Computed values

1. columbite-type tin dioxide, (010)-plane biaxial strain: +2%: GGA-PBEsol (remark: without LO-TO splitting) top zone-centre optical mode 694 cm-1 [experimental value: unstrained SnO2 (rutile, P42/mnm): highest zone-centre phonon 776 cm⁻¹ (single crystal, B2g, Raman)]
2. monoclinic ScIn₃O₆ [Cm]: MACE-MPA-0 (machine-learned potential) (remark: without LO-TO splitting) top zone-centre optical mode 619 cm-1
3. CsKHfF6 [P3m1]: WC (remark: without LO-TO splitting) top zone-centre optical mode 590 cm-1
4. hexagonal TiHfSi [P6₃/mmc]: PET-MAD-S 1.6 (machine-learned potential) (remark: without LO-TO splitting) top zone-centre optical mode 323 cm-1
5. monoclinic SbGaPAs [Pm]: PET-MAD-S 1.6 (machine-learned potential) (remark: without LO-TO splitting) top zone-centre optical mode 346 cm-1
6. monoclinic SnGeTe₂ [Cm]: PET-OMat-S (machine-learned potential) (remark: without LO-TO splitting) top zone-centre optical mode 152 cm-1
7. HfTi6N7 [I4/mmm]: GFN1-xTB (tight binding) (remark: without LO-TO splitting) top zone-centre optical mode 469 cm-1
8. rhombohedral Pb₃ZnSSe₃ [R3m]: rev-vdW-DF2 (remark: without LO-TO splitting) top zone-centre optical mode 290 cm-1
9. orthorhombic Ga₂PAs [Pmn2₁], (001)-plane biaxial strain: -1%: r²SCAN (remark: without LO-TO splitting) top zone-centre optical mode 377 cm-1
10. CsCl-type RuTi: DFT-LDA (remark: without LO-TO splitting) top zone-centre optical mode 237 cm-1
11. FeCo3Si4 [R3]: SevenNet-l3i5 (machine-learned potential) (remark: without LO-TO splitting) top zone-centre optical mode 423 cm-1
12. cubic Cu₂CdPb [Fm3̄m]: PET-OMat-S (machine-learned potential) (remark: without LO-TO splitting) top zone-centre optical mode 110 cm-1
13. AsGaY2N4 [Pm]: MACE-MPA-0 (machine-learned potential) (remark: without LO-TO splitting) top zone-centre optical mode 559 cm-1
14. chalcopyrite silver gallium selenide [I4̄2d]: GGA-PBEsol (remark: without LO-TO splitting) top zone-centre optical mode 236 cm-1 [experimental value: highest zone-centre phonon 254.8 cm⁻¹ (Raman scattering)]
15. hexagonal Cd₂Bi [P6/mmm], constrained to the In₂Bi lattice: PET-OMAD-S (machine-learned potential) (remark: without LO-TO splitting) top zone-centre optical mode 78 cm-1
16. beta-brass (CuZn) [Pm-3m]: PET-OMat-S (machine-learned potential) (remark: without LO-TO splitting) top zone-centre optical mode 195 cm-1
17. orthorhombic Rb₂PbO₃ [Cmcm]: GGA-PBEsol (remark: without LO-TO splitting) top zone-centre optical mode 600 cm-1
18. Ga3AlSb2As2 [P3m1]: PET-OMat-S (machine-learned potential) (remark: without LO-TO splitting) top zone-centre optical mode 343 cm-1
19. trigonal titanium dioxide (TiO₂) [P3₂21]: GGA-PBEsol (remark: without LO-TO splitting) top zone-centre optical mode 975 cm-1 [experimental value: TiO2 (rutile, P42/mnm): highest zone-centre phonon 826 cm⁻¹ (single crystal, B2g mode)]
20. InS [I4/mcm]: DFT-LDA (remark: without LO-TO splitting) top zone-centre optical mode 335 cm-1 [experimental value: InS (Pnnm): highest zone-centre phonon 317.6 cm⁻¹ (single crystal, 300 K, Raman scattering)]
21. tetragonal Ti₂MnRu [P4/mmm]: SevenNet-l3i5 (machine-learned potential) (remark: without LO-TO splitting) top zone-centre optical mode 284 cm-1
22. rhombohedral Al₇P₃As₂Sb₂ [R3m]: SevenNet-0 (machine-learned potential) (remark: without LO-TO splitting) top zone-centre optical mode 417 cm-1
23. trigonal CaH₁₂O₆Br₂ [P321], [0001] axis strained uniaxially by -1%: GGA-PBEsol (remark: without LO-TO splitting) top zone-centre optical mode 3513 cm-1
24. tetragonal Al₃As₂Sb [I4̄m2]: r²SCAN (remark: without LO-TO splitting) top zone-centre optical mode 375 cm-1